According to GFN1-xTB (tight binding), AlB5N6 in Amm2, orthorhombic (remark: doubtful: it relaxed to a cell whose proportions differ from the given one's by over 8%) has a calculated energy gap of 1.00 eV.

According to PBE0, BaMg2Bi2 in P-3m1, trigonal ((0001)-plane biaxial strain: -3%) has a calculated energy gap of 1.63 eV.

According to DFT-LDA, WMoS4 in P-3m1 (-0.5% biaxial strain in the (0001) plane) has a calculated energy gap of 0.72 eV. As measured, unstrained WMoS4 (alloy, P63/mmc) has a band gap of 1.4 eV (photoluminescence at ambient conditions).

At the DFT (PBEsol) level, wurtzite aluminum nitride (+1.6% (10-10) biaxial strain, out-of-plane dimension fixed) shows a calculated energy gap of 3.88 eV. As measured, unstrained AlN (wurtzite, P63mc) has a band gap of 6.1 eV (0 K).

At the r2SCAN meta-GGA level, Si3Ge2Sn in Imm2, orthorhombic (+2.4% (001) biaxial strain, out-of-plane dimension fixed) shows a calculated energy gap of 0.27 eV.

According to PBE0@PBE, ordered NaAl0.5In0.5Si2O6 in C2, monoclinic ((001)-plane biaxial strain: -1.2%) has a calculated energy gap of 6.88 eV.

At the PW91 level, Pb2ZrSnO6 in I4mm, tetragonal shows a calculated energy gap of 2.36 eV.

At the SCAN level, RuIr in P-6m2, hexagonal ((10-10)-plane biaxial strain: +1%) shows a calculated energy gap of 0.00 eV.